Computed values

| formula | space group | system | method | remark | result | measured |
|---|---|---|---|---|---|---|
| ordered Mg0.5Zn0.5O | R3m | +0.75% equibiaxial strain in (0001) | DFT (PBEsol) | - | strain perpendicular to the (0001) plane -0.567 % | - |
| 3C-silicon carbide | F-43m | - | GW (G0W0 from PBE) | - | calculated minimum direct energy gap 5.618 eV | smallest direct gap = 6.0 eV (3C, 298 K) |
| α-gallium nitride | - | - | DFT (LDA) | doubtful: it includes the strain energy of another functional's geometry | heat of formation -0.8 eV atom⁻¹ | formation enthalpy = -37.7 kcal/mol (N2 equilibrium pressure) |
| TaRhW2 | P4/mmm | - | DFT (r2SCAN) | - | N(E) within ~0.2 eV of EF 0.884 states/eV per atom; mean magnitude of the group velocity on the Fermi surface 4.207 10⁵ m/s; unscreened plasma energy averaged over polarisation directions 6.134 eV; intraband plasma frequency ωp (E ∥ ab) 6.450 eV; intraband plasma frequency ωp (E ∥ c) 5.448 eV; mean ρ0 × λ over crystal directions 7.261 10⁻¹⁶ Ω m² | - |
| TaAlCN | P3m1 | - | DFT (PBEsol) | - | mean ρ0 × λ over crystal directions 18.34 10⁻¹⁶ Ω m²; resistivity–mean free path product in the basal plane 15.56 10⁻¹⁶ Ω m²; ρλ along the c-axis 28.55 10⁻¹⁶ Ω m²; νH 0.324; aggregate compressional wave velocity VP 6.257 km s⁻¹; isotropic aggregate VS 3.194 km s⁻¹ | - |
| theta-Al2Cu | I4/mcm | - | PET-OMAD-S (machine-learned potential) | - | bulk modulus B 101 GPa | bulk modulus = 117 GPa (powder, equation of state fit) |
| CuPd2Sb | P3m1 | - | WC | - | N(E) within ~0.2 eV of EF 0.454 states/eV per atom; mean magnitude of the group velocity on the Fermi surface 5.228 10⁵ m/s | - |
| Al2Ba3Si2 | Immm | - | DFT (r2SCAN) | - | calculated E_gap 0.0 eV | - |
| NaNCO | R3m | +2.4% biaxial strain in the (0001) plane | HSEsol | - | calculated E_gap 5.8 eV | - |
| Al2NP | R-3m | - | DFT (PBEsol) | - | lowest optical-branch frequency at the BZ center (negative for an imaginary mode) 218.5 1/cm; phonon-limited basal-plane resistivity at 300 K 24.45 uOhm cm; ρph(300 K) along c 33.87 uOhm cm; electron-phonon coupling parameter 0.864; 300 K electron mean free path 5.569 nm | - |
| B1 strontium oxide | - | -1% equibiaxial strain in (111) | DFT (PBEsol) | - | a 5.112 Å; density 5.153 g/cm^3; ⟨dNN⟩ 2.556 Å; distance from oxygen to the closest atom in its first coordination shell 2.556 Å; distance from oxygen to the furthest atom in its first coordination sphere 2.556 Å; strain perpendicular to the (111) plane 0.693 % | unstrained SrO (cubic, Fm-3m): a = 5.16 Å; unstrained SrO (rock salt, Fm-3m): density = 5.009 g/cm³ (298 K, X-ray density) |
| C (carbon) | Fd-3m | -0.8% equibiaxial strain in (001) | WC | - | mean atomic volume 6 Å^3/atom | unstrained C (Fd-3m): volume = 5.67 Å³/atom (323 K, diffraction) |
| Cu2CoTi | P4mm | - | EAM (force field) | doubtful: it relaxed to a cell whose proportions differ from the given one's by over 8%; without LO-TO splitting | top zone-centre optical mode 261 1/cm | - |
| ordered Ga0.25Al0.75N | I-42m | - | DFT (PBEsol) | without LO-TO splitting | top zone-centre optical mode 711 1/cm | - |
| InYN2 | P-4m2 | - | DFT (PBE) | - | harmonic average of the effective mass of holes over crystal directions 1.023 m_0; GH 34.48 GPa; modulus of elasticity (Hill average) 93.86 GPa; C11 185.8 GPa; C12 60.01 GPa | - |
| WSiC2 | P-4m2 | - | SCAN | - | mean atomic volume 12 Å^3/atom | - |